First-principles data

## cristobalite-like boron orthophosphate
PBE0 results
volume: 10.7 Å³/atom
expt.: volume 10.38 Å³/atom (diffraction)

## intermetallic Er<sub>4</sub>Mg<sub>3</sub>In (#229), nonmagnetic calculation
PBE results
density: 6.75 g/cm³
states at Fermi level: 1.17 per eV per atom

## intermetallic Hf<sub>2</sub>NiCu (#38)
PBE results
magnetic moment: 0.00 μB/atom

## HP-Bi2O3 (P31c)
r2SCAN results
formation energy: -1.25 eV/atom
expt.: Bi2O3 (monoclinic, P21/c): formation enthalpy -574 kJ/mol (298 K)

## indium titanium bromide (In<sub>2</sub>TiBr<sub>6</sub>) (#148)
r²SCAN+rVV10 results
volume: 29.7 Å³/atom

## dichromium trisulfide (#163)
r2SCAN results
volume: 17.3 Å³/atom

## manganese niobium bromide (MnNbBr<sub>6</sub>) (#5), u: 4.0, double counting: following, kelvin: 600
PBEsol+DMFT at 600 K with U = 4 eV, paramagnetic results
paramagnet's gap by DMFT: 0.0 eV
paramagnet's largest lasting local moment along one axis by DMFT: 4.8 μB
largest instantaneous local moment along one axis by DMFT: 4.80 μB

## calcium manganese ruthenium phosphide (CaMn<sub>3</sub>Ru<sub>3</sub>P<sub>4</sub>) (#187)
r2SCAN results
largest atomic moment: 3.32 μB
magnetisation: 0.70 T
size of the spin polarisation at Fermi level: 10 %
lead of parallel spins over the best other order: 6.9 meV per magnetic atom

## Cd3(AsO4)2 (C2)
r2SCAN results
formation energy: -1.40 eV/atom
expt.: Cd3(AsO4)2 (phase not stated): formation enthalpy -1934.3 kJ/mol, or -1.5421 eV/atom (298.15 K)

## LiCaOF (#129)
r2SCAN results
density: 3.08 g/cm³
cohesive energy: 4.78 eV/atom

## Na<sub>6</sub>SbOI (#216)
HSE06 results
calculated least direct gap: 0.88 eV

## samarium manganese cobalt silicide (SmMnCoSi<sub>2</sub>) (#119), double counting: fixed, kelvin: 600
PBEsol+DMFT at 600 K with a fixed double counting, paramagnetic results
remark: 4f levels left out; 4f moments left out
paramagnet's gap by DMFT: 0.0 eV
lasting local moment by DMFT: 2.3 μB
instantaneous local moment by DMFT: 2.82 μB

## 1T-titanium(IV) sulfide (#164)
DD-r²SCANH results
excess of the least direct gap over the band gap by DD-r2SCANH: 0.47 eV

## alpha-tellurium(IV) oxide (#92)
AFQMC on cohesion (with the RPA's size correction) results
cohesive energy by AFQMC: 3.66 eV per atom
share of the cohesive energy that comes from correlation: 68 %
expt.: cohesive energy 3.57 eV per atom (heats of formation)

## cesium strontium trifluoride (#221)
r2SCAN results
volume: 21.6 Å³/atom

## Co$_{4}$TiHfSi$_{2}$ (P4/mmm, tetragonal)
r2SCAN results
magnetic moment: 0.50 μB/atom

## calcium lanthanum aluminum boride (Ca<sub>2</sub>LaAl<sub>4</sub>B<sub>12</sub>) (#123)
PBE results
volume: 12.9 Å³/atom

## MgGaSe<sub>2</sub>Br (#156)
r²SCAN+rVV10 results
formation energy: -1.16 eV/atom

## ilmenite-type MgMnO<sub>3</sub>
r²SCAN+rVV10 results
formation energy: -2.51 eV/atom

## mercury cadmium oxide (Hg<sub>4</sub>CdO<sub>5</sub>) (#1)
HSE06+D3 results
formation energy: -0.45 eV/atom

## LiNi2FeO4 (I4/mmm)
r²SCAN+U results
volume: 9.0 Å³/atom

## aluminum tungsten oxide (AlWO<sub>4</sub>) (#12)
r²SCAN+rVV10 results
formation energy: -2.76 eV/atom

## zirconium telluride (Zr<sub>3</sub>Te<sub>2</sub>) (#139)
r²SCAN+D4 results
volume: 26.0 Å³/atom

## vanadium technetium fluoride (V<sub>3</sub>Tc<sub>2</sub>F<sub>14</sub>) (#2)
r²SCAN+U results
largest atomic moment: 2.06 μB
magnetisation: 0.14 T
lead of parallel spins over the best other order: -63 meV per magnetic atom

## ScTiSiP (Cmcm)
r2SCAN results
calculated band gap: 0.00 eV

## lithium technetium iodide (Li<sub>2</sub>TcI<sub>6</sub>) (#162), double counting: following, kelvin: 600
PBEsol+DMFT at 600 K, paramagnetic results
paramagnet's largest lasting local moment along one axis by DMFT: 2.8 μB
largest instantaneous local moment along one axis by DMFT: 3.08 μB

## tetragonal Al6CeCo2 (P4/mmm)
r2SCAN results
largest atomic moment: 0.96 μB
magnetisation: 0.03 T
size of the spin polarisation at Fermi level: 12 %

## Rb5Co2O7 (Cmce)
r²SCAN+U results
largest atomic moment: 2.85 μB
magnetisation: 0.00 T
lead of parallel spins over the best other order: -235 meV per magnetic atom

## lanthanum silver bismuth telluride (LaAg<sub>2</sub>BiTe<sub>4</sub>) (#10)
r²SCAN+rVV10 results
density: 7.40 g/cm³
energy above competing phases: 85 meV/atom
cohesive energy: 3.52 eV/atom

## thallium strontium tantalum oxide (TlSrTaO<sub>4</sub>) (#63)
HSE06 results
calculated least direct gap: 3.73 eV
density: 8.53 g/cm³
energy above competing phases: 102 meV/atom

## cubic Cl6Fr2NaSb (Fm-3m)
HSEsol results
calculated band gap: 3.81 eV

## sodium copper chloride (Na<sub>2</sub>CuCl<sub>4</sub>) (#12)
r2SCAN results
density: 2.51 g/cm³
energy above competing phases: 15 meV/atom
cohesive energy: 3.11 eV/atom